| Compound | Symmetry | Case | Functional | Formation energy [eV/atom] | lab value |
|---|---|---|---|---|---|
| K₂Cd(N₃)₄ | P2 | - | r²SCAN | 0.14 | - |
| KCuHfSe3 | Cmcm | - | HSE | -1.28 | - |
| BaSr2F6 | P-3m1 | - | r²SCAN | -4.21 | - |
| NiMnAc₂O₆ | Fm3̄m | - | r²SCAN+U | -2.84 | - |
| Tl6VI8 | I4/mmm | - | r²SCAN+U+rVV10 | -0.62 | - |
| NiAs₂O₆ | P3̄1m | - | GGA-PBE | -1.03 | - |
| Co5B2P | I4/mcm | - | GGA-PBEsol | -0.44 | - |
| SrPbGeO₄ | P2₁2₁2₁ | - | r²SCAN | -2.17 | - |
| URuSi | Pnma | spin-unpolarized | r²SCAN | -0.56 | - |
| KAuTe | Pmma | - | r²SCAN | -0.77 | - |
| K₄ScCr₂F₁₂ | Imma | - | r²SCAN+U | -3.29 | - |
| Ni₃C₁₄Te₆ | P3̄ | - | r²SCAN+rVV10 | -0.06 | - |
| Li₆Ni₂N₃ | Amm2 | - | r²SCAN | -0.39 | - |
| silver bismuth selenide (AgBiSe₂) | Fd3̄m | - | r²SCAN | -0.32 | AgBiSe2 (P-3m1): formation enthalpy = -94.1 kJ/mol, or -0.244 eV/atom (298 K, EMF) |
| Er₂Al₃C₄ | P6₃/mmc | - | r²SCAN | -0.40 | - |
| 1T-manganese dioxide | - | - | r²SCAN+U | -1.78 | MnO2 (P42/mnm): formation enthalpy = -520 kJ/mol (298 K, Kubaschewski thermochemical tables) |
| GaPaCl6 | R3 | - | r²SCAN | -1.80 | - |
| Mn₃IrH | P4̄m2 | - | r²SCAN | -0.24 | - |
| Cr₄NiB₄H | Immm | - | r²SCAN | -0.29 | - |
| beryllium diboride (BeB₂) | P6₃mc | - | r²SCAN | -0.05 | BeB2 (phase not stated): formation enthalpy = -15.5 kcal/mol (298 K) |
| tungsten trifluoride (WF₃) | R32 | - | r²SCAN+U | -2.40 | - |
| LiCoO2 | Fd-3m | - | GGA-PBE | -1.48 | LiCoO2 (R-3m): formation enthalpy = -679.6 kJ/mol (powder, 300 K) |
| Nb₂CO | R3̄m | - | GGA-PBE | -1.15 | - |
| TiPN₃ | C2/c | - | r²SCAN+rVV10 | -1.09 | - |